In experiments on HfO2 (Fm-3m), the volume is 11.15 Å³/atom (diffraction). When fluorite HfO2 is calculated with PET-OMAD-S+D3(BJ) (machine-learned potential), the atomic volume is 10.4 Å3/atom.